First-principles data

GaSe with 30% GaS, doped with 10^16.55 cm⁻³ Cd, grown at 900 °C with anion share 1 | Our DFT code (r²SCAN) | log10 of the holes per cm³ 16.10 | log10 of the compensating charge per cm³ 14.3 | log10 of the solubility per cm³ 17.79 | supersaturation -0.333 eV
ruthenium gallium germanide Ru₂GaGe (space group Fm3̄m), (110) surface | RPBE | adsorption energy of whole H2 in RPBE -0.38 eV
Au3Ni/Re/Os(0001) at −2% strain, 190 °C | RPBE | d-band centre -3.92 eV | lowest exchange energy with the second layer 0.74 eV | CO adsorption energy -0.884 eV
cesium lithium bromide CsLiBr₂ (space group P4/nmm) | r²SCAN+rVV10 | magnetic moment 0.00 μB per atom
AuThNTe (space group P4/nmm) | r²SCAN+rVV10 | formation energy -1.24 eV per atom
intermetallic Y₂Zr₂Cu₇Al₄ (space group Cmm2) | DFT (r2SCAN) | density 6.16 g/cm³ | cohesive energy 4.46 eV/atom | states at Fermi level 0.25 per eV per atom
TlSrOBr (space group P2₁/m) | r²SCAN+rVV10 | density 5.72 g/cm³ | energy above competing phases 76 meV/atom | cohesive energy 4.06 eV/atom
NaCaSb₃O₉ (space group R3̄) | DFT (r2SCAN) | volume 13.2 Å³ per atom
K₂SiP₂ (space group Ibam), (100) surface | r²SCAN+rVV10 | ionization energy 2.53 eV
yttrium nickel silicide Y₃Ni₂Si₃ (space group Cmcm), point defect Heᵢ | DFT (r2SCAN) | binding energy of one added He atom -1.26 eV | volume that one added He atom takes up 2.9 Å³ | change of the cell's net moment with one He atom added 0.00 μB
lanthanum cobalt oxide LaCoO₃ (space group P2₁/m), element: O, temperature: 1200, vacancies: 2 | PET-MAD, by classical dynamics | log10 of O's ionic conductivity (or its upper limit) at 1200 K with 2% of its sites empty, in dynamics under a universal potential -0.32 S/cm | activation energy of O's diffusion with 2% of its sites empty, in dynamics under a universal potential 0.24 eV
intermetallic UAu₄Zn₂ (space group I4/mmm) | DFT (r2SCAN) | formation energy -0.38 eV per atom
GaAs doped to 10^18.15 cm⁻³ with zinc and grown at 900 °C with the anion chemical potential a fraction 0.45 of the way from the anion-poor to the anion-rich limit | VASP (PBEsol) | log10 of the holes per cm³ 18.12 | acceptor level 0.0212 eV | log10 of the compensating charge per cm³ 14.11 | supersaturation -1.09 eV
holmium scandium chloride HoScCl₆ (space group F222) | r²SCAN+rVV10 | density 3.15 g/cm³ | energy above competing phases 7 meV/atom
intermetallic Ta₃Ni₄Sn₄ (space group I4̄2m), (102) surface | RPBE | adsorption energy of Cl by RPBE -2.06 eV | adsorption energy of OH by RPBE -1.71 eV | adsorption energy of Cl less that of OH by RPBE -0.35 eV
Ag(100)|NiO|NiO|NiO at +0.4% strain | PBE+U | work function 3.63 eV | ordering energy 71.9 meV | film's stress -1.30 N/m | work of separation 0.478 J/m²
sodium barium arsenide NaBaAs (space group P4/nmm), start: r²SCAN | G0W0@r²SCAN | least direct gap by G0W0 from r2SCAN 1.42 eV | excess of the least direct gap over the band gap by G0W0 from r2SCAN 0.09 eV
beta-CaB₄O₇, ion: Cu, by: interstitial, directions: 1 | r²SCAN (on a learned potential's structures, which DFT didn't relax again where its forces were small, with any size correction from that potential's own relaxations) | migration barrier for interstitial Cu 1.48 eV
lanthanum rhodium platinum hydride La₂RhPtH (space group Amm2) | r²SCAN+rVV10 | formation energy -0.91 eV per atom
half-Heusler TiPtSn | r²SCAN+rVV10 | magnetic moment 0.00 μB per atom
sodium tantalum niobium oxide Na₂TaNbO₆ (space group R3) | DFT (r2SCAN) | magnetic moment 0.00 μB per atom
BiHgO₂Cl (space group Cmcm) | hybrid DFT (HSE06) | theoretical band gap 1.74 eV
CuKrBr (space group P4/nmm) | r²SCAN+D4 | volume 29.4 Å³ per atom
potassium silver calcium bromide KAgCa₂Br₆ (space group Cmc2₁) | r²SCAN+rVV10 | formation energy -1.86 eV per atom
MgO: MgO with 1 B and 2 H added, and 1 Mg removed, in charge state +1, structure d342fe | Our DFT code (PBEsol) | energy from the start -1.81 eV
LaPdSi (space group I41md), (112) surface | RPBE (remark: on the Si side of (112), nearest to Si) | barrier to splitting gaseous N2 in RPBE 0.79 eV | energy of N2's fragments side by side in RPBE -1.06 eV
intermetallic TiPt₃ (space group I4/mmm) | DFT (PBE) | volume 15.4 Å³ per atom; vs measured: TiPt3 (P-3m1): volume 14.61 Å³/atom (diffraction)
intermetallic BaPt₂ (space group P6/mmm) | r²SCAN+rVV10 | theoretical band gap 0.00 eV
Si: silicon with 2 C and 1 Ni added, and 1 Si removed, structure 9525a4 | DFT (r2SCAN) | energy from the start -0.71 eV
RaWOS3 (space group P1) | r²SCAN+rVV10 | formation energy -1.59 eV per atom
nickel titanium niobium selenide NiTiNbSe₆ (space group P3m1) | r²SCAN+rVV10 (remark: the magnetic order is undecided) | magnetic moment 0.01 μB per atom
barium copper germanide BaCuGe (space group P6₃/mmc) | r²SCAN+rVV10 | density 5.93 g/cm³ | energy above competing phases 82 meV/atom | cohesive energy 3.89 eV/atom | states at Fermi level 0.69 per eV per atom